| Formula | Space group | System | Method | Remark | Ionization potential [eV] | measured |
|---|---|---|---|---|---|---|
| PbSnS2 | C2/m | (010) surface, 8.2 Å film | HSE06 | - | 5.0 | - |
| Cs3AuGe4 | Pmmn | (001) surface, 12.2 Å film | r2SCAN | - | 2.9 | - |
| hexagonal ordered Ba0.5Ca0.5As(11-20) surface | P-6m2 | 14.2 Å thick layer | TASK | - | 2.3 | - |
| orthorhombic WZrMn2O8(010) surface | Cmmm | 7.0 Å thick layer | r2SCAN | not the ground state | 6.7 | - |
| tetragonal BaGeAs2(110) surface | I-42d | 10.5 Å thick layer | PBEsol | - | 4.1 | - |
| tetragonal Zn2SrP2(100) surface | I4/mmm | 11.7 Å thick layer | TM | - | 3.7 | Zn2SrP2 (P-3m1): ionisation energy 5 eV (powder, photoelectron yield spectroscopy) |
| monoclinic ordered PbS0.75Se0.25(010) surface | P21/m | 4.2 Å thick layer | PBEsol | - | 4.8 | - |
| BaCaZnBi2 | Cmc21 | (100) surface, 9.5 Å film | vdW-DF3-opt1 | - | 3.7 | - |